Computed values

C11H15CuCl2N2O2 [P1]
functional: r2SCAN+D3(BJ)
directionally averaged hole effective mass (harmonic mean): 3.417 m_e

copper(II) selenide (CuSe) [R3m]
functional: PBEsol
average volume per atom: 19.7 Å³ per atom
observed: CuSe (P63/mmc): volume = 19.31 Å³/atom (diffraction)

CuZnGa2In2O8 [Pm], +2% uniaxial strain along [010]
functional: HSE06
theoretical VBM–CBM gap: 1.98 eV

ordered Mg0.5Zn0.5VO3 [Amm2], spins parallel
functional: GAM
maximum site-projected spin moment: 1.115 μ_B

GaCdInF6 [P312]
functional: SCAN+rVV10
optical transition energy (median): 7.473 eV

Cd4BeSe5 [I-4]
functional: DD-r2SCANH
theoretical smallest valence-to-conduction band gap at the same k-point: 2.165 eV

tetragonal scheelite lutetium niobate, +1.6% biaxial strain in the (001) plane
functional: HSE06
strain perpendicular to the (001) plane: -0.952 %

Al2B2P3Sb [P3m1], on the lattice of Al2B2P3As
functional: r2SCAN
theoretical VBM–CBM gap: 0.00 eV

Al3Zr2 [Fdd2], -1% biaxial strain in the (001) plane
functional: EAM (force field)
remark: doubtful: it relaxed to a cell whose proportions differ from the given one's by over 8%
average volume per atom: 19.8 Å³ per atom

Hf4B3C [Pm-3m]
functional: PBEsol
compression modulus: 198 GPa

CoNiAl12 [P-1], +2.4% uniaxial strain along [001], other dimensions held
functional: LAK
average DOS within approximately ±0.4 eV of the Fermi level: 0.374 states/eV per atom

Al2CS [I-42d]
functional: SevenNet-l3i5 (machine-learned potential)
modulus of rigidity (Hill average): 52.42 GPa
polycrystalline Young's modulus (Hill): 136.8 GPa
C11: 160.1 GPa
C12: 98.13 GPa
C13: 95.99 GPa
C33: 151.6 GPa

LaLiTe2 [R-3m]
functional: PBEsol
compression modulus: 33 GPa

Zn2Fe2LaC [P4/mmm]
functional: r2SCAN
remark: doubtful: the run may have ended in a false, metastable or unconverged electronic or spin state
total magnetic moment per atom: 0.68 μB per atom

beta-silver gallium oxide, +0.5% biaxial strain in the (100) plane
functional: HSE06
theoretical VBM–CBM gap: 1.83 eV
observed: unstrained AgGaO2 (Pna21): band gap = 2.2 eV (powder)

LuCaNaH6 [P-6], +0.8% biaxial strain in the (11-20) plane
functional: PBEsol
strain energy: 0.343 meV per atom
mean in-plane stress (negative in compression): 0.985 GPa

C20H10N4O2 [P-1], at 2 GPa
functional: SG4
theoretical VBM–CBM gap: 1.10 eV

Pb5Sn2Si [Pmm2]
functional: LAK
average DOS within approximately ±0.2 eV of the Fermi level: 0.197 states/eV per atom

ordered GeSe0.5Te0.5 [Cm]
functional: HSE06
shortest Se–neighbor distance in the first coordination shell: 2.613 Å
first-shell Se bond distance (max.): 3.192 Å

ordered Nb2Al0.5Ga0.5 [Cmmm]
functional: PBEsol
average volume per atom: 16.9 Å³ per atom

AuCs2H5 [I4mm], -2% biaxial strain in the (001) plane
functional: r2SCAN
average volume per atom: 22.7 Å³ per atom

Si4H8N2S2 [C2/c], -3% biaxial strain in the (100) plane
functional: GLLB-SC
remark: doubtful
directionally averaged hole effective mass (harmonic mean): 4.077 m_e

Hg2Zn3MgTe6 [C2], -0.8% biaxial strain in the (001) plane
functional: r2SCAN
average electron effective mass: 0.09 m_e

BaCaMnO4 [I4mm], +0.5% uniaxial strain along [001]
functional: PBEsol
remark: doubtful
directionally averaged hole effective mass (harmonic mean): 1.683 m_e